DFT results

| Formula | Space group | Case | Functional | Remark | Calculated band gap [eV] | experiment |
|---|---|---|---|---|---|---|
| AgCuCl2 | P3m1 | +1.2% biaxial strain in the (0001) plane | PBE0 | - | 2.78 | - |
| Pb2TeSe | P4/mmm | - | HSE | - | 0.58 | PbSe0.5Te0.5 (alloy, Fm-3m): band gap 0.3 eV (300 K, optical gap) |
| GaAlSb2 | P-4m2 | +3% uniaxial strain along [110] | GGA-PBE | - | 0.20 | - |
| wurtzite indium monoarsenide | P6₃mc, No. 186 | - | HSE | - | 0.42 | InAs (wurtzite, P63mc): band gap 0.48 eV (nanostructure, 10 K, polarized photocurrent spectroscopy) |
| C (carbon) | R3̄m, No. 166 | -3% (0001) biaxial strain | rev-vdW-DF2 | - | 0.00 | unstrained C (phase not stated): band gap 5.5 eV (indirect) |
| Ga3B3N5As | Cm | +2.4% uniaxial strain along [100], other dimensions held | GGA-PBE | doubtful: the gap is so narrow that the bands may be crossed or inverted | 0.13 | - |
| In₂SbP | P4̄m2, No. 115 | - | PBE0 | - | 0.85 | - |
| ScBiFe₂O₆ | R3, No. 146 | FM ordering | HSE | - | 0.00 | - |
| AlB3N4 | Imm2 | at 4.5 GPa | HSE03 | - | 3.33 | - |
| SnMoSe₄ | P3m1, No. 156 | in the SnMoS₄ lattice | r2SCAN+rVV10 | - | 0.00 | - |
| chalcopyrite AgInSe2 | I-42d | - | PBE+D3(BJ) | - | 0.00 | band gap 1.23 eV (chalcopyrite, 200 K, optical absorption) |
| Mg₂Zn₃O₅ | R3m, No. 160 | - | PBEsol+D3(BJ) | - | 1.21 | Zn0.6Mg0.4O (alloy, wurtzite, P63mc): optical gap 4.35 eV (film, 298 K, approximate, excitonic absorption edge, barrier layers, optical transmittance) |
| SiSn | R3m, No. 160 | - | GGA-PBEsol | - | 0.35 | - |
| WSTe | Pm, No. 6 | +1% (001) biaxial strain | PBE0@PBE | - | 1.46 | - |
| Bi₂InGaO₆ | P6̄m2, No. 187 | - | HSE06@PBE | - | 2.32 | - |
| W2Mo2Se3STe4 | - | sheet, +0.5% biaxial strain in its plane | GLLB-SC | - | 1.71 | - |
| SnSi₅C₂Ge₄ | Pm, No. 6 | biaxially strained by -1.5% in the (001) plane, cell otherwise fixed | WC | - | 0.00 | - |
| CuAu-ordered GaInSb₂ | - | - | r2SCAN0 | - | 0.85 | Ga0.5In0.5Sb (alloy, F-43m): band gap 0.34 eV |
| Cd₂SeTe | P3m1, No. 156 | pressure: 8 GPa | revPBE | - | 0.50 | - |
| MgP₂ZrS₆ | - | two-dimensional (2D) nanosheet, in the MgP₂TiS₆ lattice | HSEsol | - | 0.00 | - |
| Y₂GaAlO₆ | R3, No. 146 | - | r²SCAN | - | 5.08 | - |
| WS₃ (tungsten(VI) sulfide) | P6/mmm, No. 191 | pressure: 4 GPa | SCAN | - | 0.00 | - |
| InGa₂AlSb₄ | Cm, No. 8 | pressure: 6 GPa | GGA-PBEsol | - | 0.28 | - |
| PbGe | F4̄3m, No. 216 | +0.75% (110) biaxial strain | DFT-LDA | - | 0.00 | - |